Calculated properties

DD-r2SCANH run on K2Li2PbO4 in C2/m, neutral F interstitial, 27-atom cell (remark: doubtful) finished: calculated widest gap in the density of states around EF = 4.247 eV
DD-RSH-CAM run on cubic zinc telluride, Si-on-Te substitution, 1 out of 16 finished: calculated widest gap in the density of states around EF = 1.974 eV, calculated occupied-unoccupied gap = 0.000 eV; vs experimental value: undoped ZnTe (F-43m): band gap 2.26 eV (298 K)
DD-r2SCANH run on wurtzite magnesium telluride in P63mc, #186, Nb-on-Mg substitution, 1 out of 24 (remark: doubtful) finished: calculated widest gap in the density of states around EF = 1.939 eV; vs experimental value: undoped MgTe (β, wurtzite, P63mc): band gap 3.49 eV (direct)
HSE run on ordered CdS0.375Se0.625 in P3m1, #156, Br-on-Se substitution (site 2 of 5), 1 out of 15 (remark: doubtful: differences from other cells or methods may come from unequal k-meshes, smearings or other settings) finished: calculated widest gap in the density of states around EF = 1.198 eV
PBE0-1/3 run on LiCa2ReO6 in C2/m finished: calculated widest gap in the density of states around EF = 4.838 eV, calculated occupied-unoccupied gap = 4.838 eV
r²SCAN run on ordered GaAs0.375Sb0.625 in Amm2, #38, Se-on-Sb substitution (site 3 of 4), 1 out of 10 finished: calculated widest gap in the density of states around EF = 0.247 eV, calculated occupied-unoccupied gap = 0.000 eV
RS-DDH run on Rb2K2HgP2 in R-3m, #166, Sb-on-P substitution, 1 out of 8 finished: calculated widest gap in the density of states around EF = 1.982 eV, calculated occupied-unoccupied gap = 1.982 eV
HSE run on Ag3AsSe4 in Pmn21, #31 finished: calculated widest gap in the density of states around EF = 0.822 eV, calculated occupied-unoccupied gap = 0.767 eV
DD-RSH-CAM run on CaAu2GeS2Se2 in C2, Si substituting for Ge, 1 in 4 finished: calculated widest gap in the density of states around EF = 2.096 eV, calculated occupied-unoccupied gap = 2.096 eV
HSEsol run on triclinic La2W2O9, Pr-on-La substitution (site 1 of 2), 1 out of 4 (remark: doubtful) finished: calculated widest gap in the density of states around EF = 4.028 eV, calculated occupied-unoccupied gap = 4.028 eV, net spin magnetisation per cell = 2 μB, highest spin magnetic moment among all atomic sites = 1.924 μB
DFT-LDA run on Ba2HfS4 in P21/m, #11 finished: calculated widest gap in the density of states around EF = 2.355 eV, calculated occupied-unoccupied gap = 2.355 eV
DD-RSH-CAM run on wurtzite cadmium selenide, Zn-on-Cd substitution, Zn doping level: 6.25% (remark: doubtful: differences from other cells or methods may come from unequal k-meshes, smearings or other settings) finished: calculated widest gap in the density of states around EF = 1.989 eV, calculated occupied-unoccupied gap = 1.989 eV; vs experimental value: undoped CdSe (hexagonal, P63mc): band gap 1.74 eV
SCAN+rVV10 run on In6Al2P7Sb in R3m, neutral P-on-In antisite (site 4 of 6), 48-atom cell finished: calculated widest gap in the density of states around EF = 0.548 eV, calculated occupied-unoccupied gap = 0.548 eV
GW (G0W0@r2SCAN) run on PNF2 in Cmc21, Sn substituting for P, 1 in 8 finished: calculated widest gap in the density of states around EF = 4.080 eV, calculated occupied-unoccupied gap = 2.518 eV
HSE run on α-PbO2-type tin dioxide in Pbcn, #60, Lu-on-Sn substitution, 1 out of 8 finished: calculated widest gap in the density of states around EF = 2.749 eV, calculated occupied-unoccupied gap = 0.000 eV, net spin magnetisation per cell = 1 μB, highest spin magnetic moment among all atomic sites = 0.249 μB; vs experimental value: SnO2 (Pbcn): band gap 3.74 eV (film, optical transmission)
HSE run on BaCdOSe in P63mc, #186, Cu-on-Cd substitution, 1 out of 8 finished: calculated widest gap in the density of states around EF = 1.102 eV, net spin magnetisation per cell = 1 μB, highest spin magnetic moment among all atomic sites = 0.578 μB